formula	symmetry	case	functional	remark	calculated Eg [eV]	measured
orthorhombic ordered In0.5Al0.5N	Pmc21, no. 26	ε_biax = -2.4% in the (010) plane	HSE03	-	2.36	In0.5Al0.5N (alloy, wurtzite, P63mc): optical gap 2.56 eV (film, sputtered on sapphire, degenerate n-type 10^20-10^21 cm-3, Burstein-Moss shifted)
monoclinic ordered CsAgCdTe1.5Se0.5	C2, no. 5	-	HSE06	-	1.70	-
AgS2	Pa-3	-	HSEsol	-	0.00	-
orthorhombic RuB2	-	-	HSE06	-	0.00	band gap 0 eV (orthorhombic layered, puckered boron honeycomb, metallic, no gap)
tetragonal BeGeAs2	I-42d, no. 122	-	HSE06	-	1.32	-
rhombohedral Hf2TiSe6	R-3, no. 148	-	optB88-vdW	doubtful: the gap is so narrow that the bands may be crossed or inverted	0.13	-
monoclinic ordered LaPtSb0.5As0.5	C2/m, no. 12	-	HSE06	-	0.00	-
tetragonal MoCo8	I4/mmm, no. 139	-	PBEsol+DMFT	-	0.00	-
rhombohedral RbRhTe2	R-3m, no. 166	-	PBEsol0	-	1.65	-
Cu2TlAlTe4	I-42m	-	LDA	-	0.00	-
TiZr2S2Se4	C2/m	+2.25% biaxial strain in the (010) plane, other dimensions held	r2SCAN+D3(BJ)	-	0.41	-
orthorhombic KTe	Pbam, no. 55	-	HSE06	-	1.47	-
tetragonal Ca3AgMg2	P4/mmm, no. 123	-	HSE06	-	0.00	-
GaAl3Sb4	R3m	-	HISS	-	1.62	-
rhombohedral InSbTe3	R3m, no. 160	shear strain of +3% between the [1-100] and [0001] directions	HSE06+D3(BJ)	-	0.24	-
tetragonal Ta8Au	I4/mmm, no. 139	-	HSE06	-	0.00	-
monoclinic TeCl	C2/m, no. 12	-	HSE06+D3(BJ)	-	1.57	-
triclinic AlBr2I	P-1, no. 2	at 2 gigapascals	HSE06+D3	-	4.32	-
orthorhombic B3As2Sb	Imm2, no. 44	under uniaxial strain of +3% in the [010] direction	LDA	-	0.48	-
HP-Bi2O3	-	+1.6% biaxial (0001) strain at constant perpendicular cell length	GW (G0W0@r2SCAN)	-	2.48	Bi2O3 (phase not stated): band gap 2.8 eV (n-type)
MgY2Au	P4/mmm	-	LAK	-	0.00	-
monoclinic Ta5Mo	C2/m, no. 12	-	HSE06	-	0.00	-
cubic ordered VCoSi0.75Ge0.25	P-43m, no. 215	-	HSE06	-	1.49	-
tetragonal ordered Rb0.5Na0.5MgP	P4mm, no. 99	-	B1WC	-	2.05	-
SrSnF6	P312	+1.8% shear strain between [11-20] and [1-100]	r2SCANh	-	7.69	-
trigonal BaIrAsO6	P312, no. 149	-	HISS	-	2.53	-
Ir3Cu	R-3m	on the lattice of Ir3Pt	WC	-	0.00	-
monoclinic ordered AuAlS1.5Se0.5	C2, no. 5	at the lattice parameters of Ag2Al2S3Se	M06-SX	-	2.89	-
rhombohedral Zn3Ga2Se6	R3, no. 146	under uniaxial strain of +1% in the [0001] direction	HSE06	-	2.25	-
ZrWN	P31m	-	r2SCAN+rVV10	-	0.00	-
Pb3Hg2SSe4	R3m	on the lattice of Cd3Hg2SSe4	r2SCAN+SOC	doubtful: the gap is so narrow that the bands may be crossed or inverted	0.08	-
hexagonal Ru2N	P63/mmc, no. 194	-	HSEsol	-	0.00	-